According to GGA-PBE, PbZrO3 [Amm2] (+1% biaxial strain in the (001) plane) has an electron effective mass of 0.36 m_0.
According to GGA-PBEsol, In2AlAsSb2 [P3m1] (+1.6% biaxial strain in the (0001) plane) (remark: doubtful) has a mean density of states in a window of roughly ±0.2 eV centred on EF of 0.048 states/eV per atom.
At the HSE06@PBE level, ordered W0.5Mo0.5SeTe [P-6m2] (+0.75% axial strain in the [1-100] direction) shows a calculated band gap of 1.1 eV.
At the r²SCAN level, Mn2PI [P3m1] (remark: not the ground state) shows a net magnetic moment μ of 2.4 μB/atom.
According to GGA-PBEsol, Ba3ZrTi2O9 [P4mm] (+3% strain along [100], no Poisson relaxation) has an E_strain of 9.848 meV per atom and a σ (uniaxial, tension positive) of 7.866 GPa.
At the revTPSS level, NiCu [C2/m] shows a calculated band gap of 0.0 eV.
At the r²SCAN level, ordered CdGeS0.5Se0.5Te [Pmm2] shows a cell volume per atom of 26 Å³/atom.
According to GGA-PBE, ordered Na0.5Li0.5TaO3 [Fm-3m] has a calculated band gap of 2.2 eV.
At the GGA-PBE level, RhNiCu [I4mm] (-1% biaxial strain in the (001) plane) shows a cell length a of 2.623 Å, a unit-cell parameter c of 10.84 Å, a theoretical density of 10.03 g cm⁻³, a mean nearest-neighbor separation of 2.548 Å, a shortest Rh–X distance (X in the first shell) of 2.563 Å and a first-shell Rh bond distance (max.) of 2.667 Å.
According to r²SCAN, Ge3P4 [P63/m] has a theoretical density of 3.441 g cm⁻³, a mean nearest-neighbor separation of 2.333 Å, a cell length a of 10.00 Å, a unit-cell parameter c of 3.809 Å and a ⟨d⟩ from the P site to its 3 NNs of 2.344 Å.
According to r2SCAN+rVV10, ordered Mg0.5Zn0.5SiN2 [Pc] (at 10 gigapascals) has a cell volume per atom of 10 Å³/atom.
At the PET-OMAD-S (machine-learned potential) level, TaRuCoAl [P4mm] (ε_biax = +1.5% in the (001) plane, all other strains zero) (remark: without LO-TO splitting) shows an ω_max(Γ) of 368 cm⁻¹.
According to GGA-PBE, ScInYN3 [P-3m1] has a reciprocal of the direction-averaged inverse hole effective mass of 0.427 m_0.
According to r²SCAN, a sheet of GaTe (+4% uniaxial strain in its plane, at right angles to a shortest lattice vector) (remark: doubtful: it includes the strain energy of another functional's geometry) has an E_strain of 3.864 meV per atom.
According to GGA-PBE, Nb2BO [R-3m] has a mean density of states in a window of roughly ±0.2 eV centred on EF of 0.294 states/eV per atom and an average Fermi velocity of 7.043 10⁵ m/s.
According to MACE-MPA-0 (machine-learned potential), Sr2TiRuO6 [I4/m] has an elastic stiffness c11 of 236.1 GPa, an elastic stiffness c12 of 107.2 GPa, an elastic stiffness c13 of 117.5 GPa, an elastic stiffness c33 of 257.5 GPa and an elastic stiffness c44 of -29.98 GPa.
According to PBE0+D4, ordered Cd0.5Zn0.5Se0.5S0.5 [Pmm2] (ε_biax = -3% in the (001) plane, all other strains zero) has a calculated direct gap Eg,dir of 2.698 eV. Experimentally, Cd0.5Zn0.5Se0.5S0.5 (wurtzite, P63mc) has a band gap of 2.45 eV (film, 300 K, optical transmission).
At the GGA-PBEsol level, ScVNb2O8 [C222] shows a mean density of states in a window of roughly ±0.4 eV centred on EF of 0.373 states/eV per atom, a spin polarization near the Fermi level of 84.56 % and a highest spin magnetic moment among all atomic sites of 1.452 μ_B.
According to GGA-PBE, Mn3PdN [P-4m2] has a mean density of states in a window of roughly ±0.4 eV centred on EF of 0.697 states/eV per atom and a highest spin magnetic moment among all atomic sites of 3.110 μ_B.
At the LDA level, TiCu [P4/nmm] (-3% biaxial strain parallel to (001)) shows a cell length a of 2.951 Å, a unit-cell parameter c of 6.018 Å, a theoretical density of 7.059 g cm⁻³, a mean nearest-neighbor separation of 2.511 Å, a shortest Cu–X distance (X in the first shell) of 2.454 Å and a first-shell Cu bond distance (max.) of 2.787 Å. As measured, unstrained TiCu (amorphous) has a density of 6.25 g/cm³. As measured, unstrained TiCu (B11, P4/nmm) has a = 3.108 Å.
According to PBE+U, MgAgNiF6 [P-31c] has an E_f of -2.5 eV/atom.
At the GGA-PBEsol level, Hf3Nb2O10 [I4/mmm] (ε_biax = +2.4% in the (001) plane, all other strains zero) shows a calculated band gap of 0.0 eV.
According to vdW-DF-cx, RuPdPtNi [Pmmm] has a mean density of states in a window of roughly ±0.2 eV centred on EF of 1.529 states/eV per atom and an average Fermi velocity of 2.946 10⁵ m/s.
According to GGA-PBE, Hf5CrN6 [P4/mmm] has a net magnetic moment μ of 0.2 μB/atom.